DFT results

Calculations on rhombohedral Fe<sub>3</sub>MnGeSi<sub>3</sub> (space group No. 146) with r²SCAN yield a volume of 11.7 Å³ per atom.

Calculations on rhombohedral LaAlO3 (space group R-3c) with Slack's formula on r2SCAN's elastic constants yield a lattice thermal conductivity at 300 K by Slack's formula of 18.8 W/(m K). In the lab, it shows a thermal conductivity of 11.5 W/(m K) (295 K, dc heated bar).

Calculations on tetragonal VNb<sub>11</sub>O<sub>12</sub> (space group No. 139) with r2SCAN+U yield a magnetic moment of 0.07 μB per atom.

Calculations on the (112) surface plane of tetragonal CaLi<sub>2</sub>O (space group No. 129) with r²SCAN (remark: perhaps lowered by a distortion) yield a surface energy of 0.59 J/m².